DFT results

DFT-r2SCAN run on ScTiN [P6̄m2, No. 187] finished: mean atomic volume = 14 Å^3/atom
HSE06+D3(BJ) run on ZrMo₂O₈ [P3̄m1, No. 164] finished: mean atomic volume = 15 Å^3/atom; vs experiment: ZrMo2O8 (C2/c): volume 13.00 Å³/atom (diffraction)
DFT-r2SCAN run on HfTiNi2Si8 [P2/m] finished: mean atomic volume = 15 Å^3/atom
DFT-HSE06 run on CuPd₂In₃ [P3̄m1, No. 164] finished: mean atomic volume = 17 Å^3/atom
PET-MAD-S 1.6 (machine-learned potential) run on HgCd₅S₂Te₄ [P3m1, No. 156] finished: mean atomic volume = 32 Å^3/atom
DFT-HSE06 run on Mg4LaZn3 [P4/mmm] finished: mean atomic volume = 23 Å^3/atom
PET-OMat-S (machine-learned potential) run on Be₄ZnSe₅ [R3m, No. 160] finished: mean atomic volume = 19 Å^3/atom
DFT-PBEsol run on AuGaO2 [R-3m], at 5 GPa finished: mean atomic volume = 12 Å^3/atom